compound; symmetry; case; functional; remark; result; observed
Bi7Sb; R3m, rhombohedral; [0001] axis strained uniaxially by -1%; DFT (r2SCAN); -; "energy relative to the unstrained cell 0.278 meV/atom; uniaxial stress, positive in tension -0.231 GPa"; -
GaAl2P3; I-4m2, tetragonal; fixed GaAl2As3 cell; DFT-PBE; -; mean electron effective mass 0.12 electron masses; -
Hf2ZrGeO8; Amm2, orthorhombic; -; DFT (LDA); doubtful: it includes the strain energy of another functional's geometry; formation energy -3.26 eV per atom; -
CoPtNi2; R-3m, rhombohedral; -; PET-OMat-S (machine-learned potential); -; bulk modulus 211 GPa; -
BiMnS3; C2/m, monoclinic; -; r2SCAN+rVV10; -; largest spin moment on one atom 3.039 μB; -
GaAl3N4; P3m1, trigonal; biaxially strained by -1.5% in the (0001) plane; DFT-PBEsol; -; strain normal to the (0001) plane 0.810 %; -
Ga2B2N3As; P-6m2, hexagonal; fixed Al2B2N3As cell; DFT (r2SCAN); -; hole mass (harmonic mean over directions) 0.198 m_e; -
RuAl3; R-3m; -; DFT-PBEsol; -; "density of states within about 0.2 eV of the Fermi level 0.458 states/eV per atom; mean Fermi velocity 7.395 10⁵ m/s"; -
hexagonal cadmium(II) telluride; -; -; DFT (r2SCAN); -; calculated band gap 1.19 eV; CdTe (P63mc): band gap = 1.47 eV (film, UV-Vis absorption)
Ga2Al3As5; R3m; -3% biaxial strain in the (10-10) plane; PET-OMat-S (machine-learned potential); -; "energy relative to the unstrained cell 18.95 meV/atom; mean in-plane stress, positive in tension -4.354 GPa"; -
layered hexagonal aluminium nitride; -; biaxially strained by +1.5% in the (10-10) plane; DFT-PBEsol; without LO-TO splitting; highest zone-center phonon frequency 691 cm⁻¹; AlN (F-43m): highest zone-centre phonon = 646 cm⁻¹ (film, infrared spectroscopic ellipsometry)
CeC3O6H3; R3m, rhombohedral; biaxially strained by +2% in the (0001) plane; DFT-PBEsol; -; net magnetic moment 0.08 μB per atom; -
NiCO3; R-3c; no spin; DFT-PBE; -; volume 9.1 Å³ per atom; NiCO3 (R-3c): volume = 8.98 Å³/atom (diffraction)
Li3Cu; Pm-3m, cubic; -; DFT-PBEsol; -; "density of states within about 0.2 eV of the Fermi level 0.368 states/eV per atom; shear modulus (Hill average) 12.38 GPa; Young's modulus (Hill average) 32.37 GPa; elastic constant C11 35.35 GPa; elastic constant C12 24.33 GPa; elastic constant C44 21.09 GPa"; -
HfZr2TiO8; P-4m2, tetragonal; -; SevenNet-0 (machine-learned potential); -; volume 11.2 Å³ per atom; -
Zn2GaAl3O8; R-3m, rhombohedral; -; WC; -; volume 9.8 Å³ per atom; -
boron monoarsenide; P6_3/mmc, hexagonal; -; DFT (LDA); -; volume 17.5 Å³ per atom; BAs (F-43m): volume = 13.63 Å³/atom (diffraction)
bcc Fe; Im-3m; -3.6% uniaxial strain along [001]; DFT (r2SCAN); -; volume 11.8 Å³ per atom; unstrained Fe (Im-3m): volume = 11.64 Å³/atom (10 K, diffraction)
W2Mo; Fmmm, orthorhombic; [010] axis strained uniaxially by +0.75%; DFT-PBEsol; -; "density of states within about 0.2 eV of the Fermi level 0.498 states/eV per atom; mean Fermi velocity 7.695 10⁵ m/s; energy relative to the unstrained cell 1.031 meV/atom; uniaxial stress, positive in tension 2.943 GPa"; -
Pb4Se3Te; P4mm, tetragonal; -; rev-vdW-DF2; -; volume 30.8 Å³ per atom; -
Hg4SSeTe2; P3m1, trigonal; -; PBE0; -; calculated smallest direct gap 0.423 eV; -
In2AlPAs2; Imm2; -; RPBE; -; calculated band gap 0.47 eV; -
4H-carborundum; P6_3mc, hexagonal; [1-100] axis strained uniaxially by +1.6%; Vashishta (force field); -; volume 10.4 Å³ per atom; unstrained SiC (R3m): volume = 10.34 Å³/atom (diffraction)
Sn5S2Se3; R-3m, rhombohedral; [100] axis strained uniaxially by -2%; CHGNet 0.3.0 (machine-learned potential); -; "energy relative to the unstrained cell 0.151 meV/atom; uniaxial stress, positive in tension -0.082 GPa"; -